| Compound | Symmetry | Case | Functional | Remark | Average volume per atom [A^3/atom] | measured |
|---|---|---|---|---|---|---|
| HfVPt$_{2}$Se$_{8}$ | P2/m, #10 | AFM stacking of FM (010) layers | r²SCAN+D3(BJ) | - | 22.2 | - |
| PbTe$_{2}$ | Pa-3, #205 | - | DFT (r2SCAN) | - | 38.7 | - |
| SnGaSiN3 | Cc | - | MACE-MPA-0 (machine-learned potential) | - | 13.2 | - |
| PtNi$_{6}$AgAl$_{8}$ | Cmmm, #65 | - | DFT-PBEsol | - | 12.5 | - |
| cubic MgTi$_{2}$O$_{4}$ | - | -1.2% [111] uniaxial strain | DFT (r2SCAN) | - | 10.8 | - |
| WAlO$_{4}$ | C2/m, #12 | - | DFT (r2SCAN) | - | 9.9 | volume 9.78 Å³/atom (diffraction) |
| Ca3HfTiO7 | I4mm | at 8 GPa | DFT-PBEsol | - | 12.3 | - |
| NbW$_{3}$Se$_{7}$Te | P3m1, #156 | - | rVV10 | - | 22.3 | - |
| BaRh$_{2}$Sn | P6$_{3}$/mmc, #194 | - | PET-MAD-S 1.6 (machine-learned potential) | - | 25.5 | - |
| SiBi$_{4}$Te$_{7}$ | P-3m1, #164 | biaxial ε$_{∥}$ = -0.75%, (0001) plane | GFN1-xTB (tight binding) | - | 28.4 | - |
| Pb4Po3Te | Pm-3m | - | PET-MAD-S 1.6 (machine-learned potential) | - | 36.7 | - |
| ZrTi$_{2}$NiSi$_{4}$ | Pm, #6 | biaxial ε$_{∥}$ = -3.6%, (001) plane | DFT (LDA) | - | 14.7 | - |
| tricesium hexafluoroscandate | Fm-3m, #225 | - | PET-MAD-S 1.6 (machine-learned potential) | - | 22.1 | - |
| ScSF | P6$_{3}$/mmc, #194 | - | DFT (r2SCAN) | - | 14.6 | - |
| C$_{4}$H$_{5}$NO$_{4}$S | P-1, #2 | - | r²SCAN+D3(BJ) | - | 9.8 | volume 10.29 Å³/atom (150 K, diffraction) |
| Co$_{4}$Cu$_{5}$Ni | P2/m, #10 | - | PET-OMat-S (machine-learned potential) | - | 11.4 | - |
| FePt3Ni2 | Cmmm | - | SevenNet-0 (machine-learned potential) | - | 13.5 | - |
| ordered Zn$_{0.5}$Cd$_{0.5}$H$_{2}$F$_{4}$ | F222, #22 | - | SevenNet-0+D3(BJ) (machine-learned potential) | - | 9.6 | - |
| La$_{4}$Bi$_{3}$Te | Cmmm, #65 | - | DFT-PBEsol | - | 34.6 | - |
| Pd$_{7}$Al | I4/mmm, #139 | - | PET-OMAD-S (machine-learned potential) | - | 14.4 | - |
| Cs$_{3}$Au$_{2}$I | C2/m, #12 | C2/m ordering | PET-MAD-S 1.6 (machine-learned potential) | - | 50.5 | - |
| Ca$_{5}$Ag$_{4}$Al | P4/mmm, #123 | - | hybrid DFT (HSE06) | - | 26.2 | - |
| ZnSe | P63/mmc | - | r²SCAN+D3(BJ) | - | 18.6 | ZnSe (F-43m): volume 22.55 Å³/atom (diffraction) |
| Mn$_{3}$Cr$_{5}$Fe$_{3}$Si$_{5}$ | R3m, #160 | biaxial ε$_{∥}$ = +3%, (0001) plane | DFT (r2SCAN) | doubtful | 12.6 | - |